## thortveitite-type In2Ge2O7, at 10 GPa
revPBE+D3(BJ) results
cell volume per atom: 12.3 Å³/atom
measured: In2Ge2O7 (C2/m) at ambient pressure: volume 12.54 Å³/atom (diffraction)

## Ti2VC3 [Immm]
PET-OMAD-S (machine-learned potential) results
cell volume per atom: 9.5 Å³/atom

## ordered CuTe0.5Se0.5 [P3m1]
PBEsol results
N(E) within ~0.4 eV of E_F: 0.350 states/eV per atom

## RbAsF6 [R-3]
r2SCAN results
electron band mass: 0.86 m_e

## Ge3C [P63mc]
MS2 results
N(E) within ~0.2 eV of E_F: 0.157 states/eV per atom

## Ga5AlP5As [Cm], biaxially strained by +1% in the (001) plane
MACE-MPA-0 (machine-learned potential) results
elastic strain energy: 1.630 meV/atom
average in-plane normal stress (+ tensile, − compressive): 1.196 GPa

## Ru3Co2Ga5 [R-3m], +3% biaxial strain in (0001), no Poisson relaxation
LDA results
calculated bandgap: 0.00 eV

## MgInAlO4 [Imma], uniaxial strain ε = +2% along [001]
HSE06@PBE results
calculated bandgap: 4.29 eV

## TiMoCu4 [F-43m], on the lattice of TiMoCo4
PBEsol results
⟨d_NN⟩: 2.442 Å
mean distance d_avg of the 6 nearest atoms from the Cu site: 2.310 Å

## rock-salt TiN [Fm-3m], uniaxial strain ε = -1% along [110]
r2SCAN results
cell volume per atom: 9.5 Å³/atom
measured: unstrained TiN (Fm-3m): volume 9.49 Å³/atom (diffraction)

## TiGe [P63/mmc]
LDA results
remark: doubtful
average Fermi velocity: 3.243 10⁵ m/s

## ScIn3Al2N6 [P3m1]
PET-OMAD-S (machine-learned potential) results
single-crystal elastic constant C44: 51.05 GPa
Poisson's ratio ν_H in the Hill approximation: 0.327
longitudinal wave velocity of the polycrystalline aggregate: 6.537 km s⁻¹
S-wave velocity of the polycrystalline material: 3.317 km s⁻¹
Debye temperature Θ_D from the average sound velocity: 464.1 K

## ordered Mg0.6Zn0.4O [I4/mmm]
PBE results
ΔH_f: -2.25 eV atom⁻¹

## InYSc2N4 [Pmm2]
AM05 results
hole conductivity effective mass (directional harmonic mean): 0.368 m_e

## ordered Ge0.875Sn0.125 [P3m1], biaxially strained by +1% in the (0001) plane
PBEsol results
cell volume per atom: 24.7 Å³/atom

## Hg2SSe [Cm]
PET-OMAD-S (machine-learned potential) results
cell volume per atom: 27.0 Å³/atom

## ordered Sn0.125Si0.375Ge0.5 [R3m]
LDA results
calculated bandgap: 0.00 eV

## ordered HfS0.25Se1.5Te0.25 [Pm]
SCAN results
calculated bandgap: 0.00 eV

## ordered TaMoS0.5Se3.5 [P3m1]
r²SCAN+rVV10 results
remark: doubtful: it includes the strain energy of another functional's geometry
ΔH_f: -0.87 eV atom⁻¹

## KLaHf2O6 [Amm2]
RPBE results
calculated E_g^dir: 3.758 eV

## beta-quartz SiO2, uniaxial strain ε = +0.75% along [1-100]
r2SCAN results
mean ε_trans: -0.244 %

## NiMn [R-3m], -1.5% biaxial strain in the (0001) plane
MEAM (force field) results
elastic strain energy: 5.184 meV/atom
average in-plane normal stress (+ tensile, − compressive): -4.917 GPa

## Sn4C3Ge [P3m1]
LDA results
N(E) within ~0.2 eV of E_F: 0.243 states/eV per atom

## A15 Mo3Os, +2.4% biaxial strain in (001), no Poisson relaxation
PBEsol results
⟨d_NN⟩: 2.574 Å
shortest Os nearest-neighbour distance: 2.777 Å
distance from osmium to the furthest atom in its first coordination sphere: 2.828 Å

## Co3Pt3PdZn [P4mm]
PBEsol results
ΔH_f: -0.16 eV atom⁻¹

## TiNiAl2 [I4/mmm]
r2SCAN results
magnetic moment: 0.49 μB per atom

## orthorhombic LaTaO4
SevenNet-l3i5 (machine-learned potential) results
ΔH_f: -3.24 eV atom⁻¹

## ordered ZnIn0.5Al1.5 [Fmm2]
MACE-MPA-0 (machine-learned potential) results
cell volume per atom: 18.0 Å³/atom

## ilmenite CdSnO3 [R-3], biaxially strained by +2% in the (10-10) plane
MACE-MPA-0+D3(BJ) (machine-learned potential) results
elastic strain energy: 6.312 meV/atom
average in-plane normal stress (+ tensile, − compressive): 3.756 GPa

## ordered Ge0.1Si0.9 [R3m]
PET-OMAD-S (machine-learned potential) results
G_VRH: 49.44 GPa
E_Hill: 124.4 GPa
Poisson's ratio ν_H in the Hill approximation: 0.258
theoretical Vickers hardness (H_v, empirical model): 7.466 GPa
longitudinal wave velocity of the polycrystalline aggregate: 7.540 km s⁻¹
S-wave velocity of the polycrystalline material: 4.306 km s⁻¹

## ordered Ga0.5In0.5YN2 [P2/m]
PBE0@PBE results
calculated bandgap: 3.41 eV

## TmMnCu12 [Fm-3c]
PBE results
cell volume per atom: 13.8 Å³/atom